We ran r2SCAN+rVV10 on PbMgCd4O2(OH)6F4 [Pm] and found that its shear modulus is 35 GPa and its E is 95 GPa.
When cubic Ni7Zn [Fm-3m] is calculated with PBEsol, the shear modulus is 96 GPa and the E is 251 GPa.
When Co2FeOsO6 [R3] is calculated with r2SCAN+U, the shear modulus is 65 GPa and the E is 175 GPa.
When rhombohedral Ta2MoFe6 [R-3m] is calculated with r²SCAN, the shear modulus is 109 GPa and the E is 276 GPa.
We ran r²SCAN on rhombohedral AuIrO2 [R-3m] and found that its shear modulus is 48 GPa and its E is 132 GPa.
We ran PBEsol on Fe6Al2C [Fm-3m] and found that its shear modulus is 49 GPa and its E is 136 GPa.
We ran r2SCAN+U+rVV10 on monoclinic Fe2O3 [C2/m] and found that its shear modulus is 40 GPa and its E is 106 GPa. In experiments on Fe2O3 (R-3c), the Young's modulus is 228 GPa (298 K). In experiments on Fe2O3 (trigonal, R-3c), the shear modulus is 93 GPa (polycrystal, 293 K, isotropic average from single-crystal data).
We ran r2SCAN+U on triclinic Fe2VO5 [P-1] and found that its shear modulus is 52 GPa and its E is 138 GPa.
When monoclinic KLiHgGe [P21/m] is calculated with r²SCAN, the shear modulus is 6 GPa and the E is 15 GPa.
When monoclinic Cs2PbSn [C2/c] is calculated with r2SCAN+rVV10, the shear modulus is 5 GPa and the E is 12 GPa.
We ran r²SCAN on tetragonal TaPt2 [I4/mmm] and found that its shear modulus is 82.4 GPa and its E is 224 GPa.
When monoclinic Sc2CrMoN4 [C2] is calculated with r²SCAN, the shear modulus is 165 GPa and the E is 401 GPa.